Simulation summary

[MACE-MPA-0 (machine-learned potential)] Ba3Ti2SnO9 (Cmmm): average volume per atom = 13.6 Å3/atom
[PBE0@PBE] GaAlN2 (P3m1, no. 156): calculated minimum direct band gap = 5.062 eV
[hybrid DFT (HSE06)] Ca2TiSnO6 (P4mm): calculated minimum direct band gap = 4.170 eV
[SevenNet-l3i5 (machine-learned potential)] AlNbO4 (P2/c, no. 13): bulk elastic modulus = 195 GPa
[DFT (PBE)] KLaHf2O6 (Amm2, no. 38): calculated minimum direct band gap = 3.784 eV
[PET-MAD-S 1.6+D3(BJ) (machine-learned potential)] β-Y2Si2O7, biaxial ε_∥ = +1.5%, (001) plane: E_strain = 3.749 meV atom⁻¹, mean biaxial stress (tension positive) = 3.067 GPa
[DFT (PBEsol)] WMoSe3Te (P3m1, no. 156), -4.5% [1-100] uniaxial strain, lateral dimensions fixed: calculated minimum direct band gap = 0.908 eV
[DFT (PBE)] Sr2TiMoO6 (I4/m), -4.5% uniaxial strain along [100], other dimensions held (remark: doubtful): highest spin magnetic moment among all atomic sites = 0.000 μ_B, E_strain = 24.76 meV atom⁻¹
[HSE06@PBE] InGa3Al2N6 (Cm, no. 8), +2% [010] uniaxial strain, lateral dimensions fixed: calculated band gap = 2.96 eV
[PET-MAD-S 1.6 (machine-learned potential)] InGa2Bi3 (P3m1): average volume per atom = 34.2 Å3/atom
[PET-MAD-S 1.6 (machine-learned potential)] MgZn4S4Se (R3m, no. 160) (remark: without LO-TO splitting): highest Γ-point phonon frequency = 392 cm⁻¹
[SevenNet-0 (machine-learned potential)] Pt10GaAlP2 (Pmmm, no. 47), ε_[100] = -1.5%, uniaxial: average volume per atom = 15.4 Å3/atom
[DFT (PBE)] CuAu-ordered AlGaAs2 (P-4m2, no. 115), biaxial ε_∥ = +1.5%, (110) plane (remark: doubtful): low-frequency dielectric constant = 15.0
[rVV10] Cu: bulk elastic modulus = 136 GPa; vs experiment: bulk modulus = 140 GPa (fcc)
[DFT-LDA] galena (PbS), pressure: 1.5 GPa (remark: without LO-TO splitting): highest Γ-point phonon frequency = 76 cm⁻¹; vs experiment: PbS (Fm-3m) at ambient pressure: highest zone-centre phonon = 65 cm⁻¹ (at 300 K)
[revPBE] K2AgNbS4 (Fddd): reciprocal of the direction-averaged inverse hole effective mass = 1.657 m0
[SevenNet-0 (machine-learned potential)] W2GeSi3 (C2/m, no. 12), +1.5% [100] uniaxial strain, lateral dimensions fixed: E_strain = 3.104 meV atom⁻¹, uniaxial tensile stress (negative in compression) = 4.606 GPa
[DFT (PBE)] CaCo2Ag3 (P6/mmm, no. 191): formation enthalpy = 0.18 eV/atom
[DFT (PBE)] 3C-SiC (F-43m), at 2 GPa: low-frequency dielectric constant = 10.3; vs experiment: SiC (3C, F-43m) at ambient pressure: static permittivity = 10
[DFT (PBE)] Pt4SiGe3 (Pm, no. 6) (remark: doubtful: it includes the strain energy of another functional's geometry): formation enthalpy = -0.50 eV/atom
[PET-OMat-S (machine-learned potential)] PtCu2Al3 (P4/mmm): G_VRH = 27.54 GPa, Young's modulus (Voigt–Reuss–Hill average) = 77.28 GPa, c11 = 134.5 GPa, c12 = 130.8 GPa, c13 = 117.8 GPa, c33 = 219.1 GPa
[DFT-LDA] Al3GaH12 (R-3m, no. 166): formation enthalpy = -0.08 eV/atom
[PBE0@PBE] W3MoO12 (Pmm2, no. 25), ε_[010] = +1.6%, uniaxial: calculated band gap = 2.59 eV
[DFT-LDA] wurtzite GaAs: average volume per atom = 22.2 Å3/atom; vs experiment: GaAs (F-43m): volume = 22.59 Å³/atom (diffraction)
[DFT-LDA] TiSiC2 (P3m1, no. 156), (0001) biaxial strain, ε_∥ = +2%, ε_⊥ = 0: electron band mass = 0.85 m0
[DFT (PBE)] Tl3ClBr2 (P-6m2, no. 187), biaxial ε_∥ = +2.4%, (0001) plane: relative change in the (0001) interplanar spacing = -2.061 %
[DFT (PBEsol)] Al4PSb3 (Pmm2, no. 25), (001) biaxial strain, ε_∥ = +2%, ε_⊥ = 0: softest optical mode frequency at q = 0 (negative if unstable) = 61.83 cm⁻¹
[GW (G0W0 from PBE)] SnSi3O8 (C2/m): calculated band gap = 5.32 eV
[DFT (PBE)] EuNi2As2 (I4/mmm), -1.6% biaxial strain in the (001) plane: net magnetization = 1.36 Bohr magnetons per atom
[DFT (PBEsol)] In3Al3N2Sb4 (P3m1, no. 156): formation enthalpy = 0.15 eV/atom
[EAM (force field)] sigma-Ta2Al, pressure: 5 GPa: average volume per atom = 17.5 Å3/atom
[GFN1-xTB (tight binding)] Ga4P2AsSb (P-42m): bulk elastic modulus = 63 GPa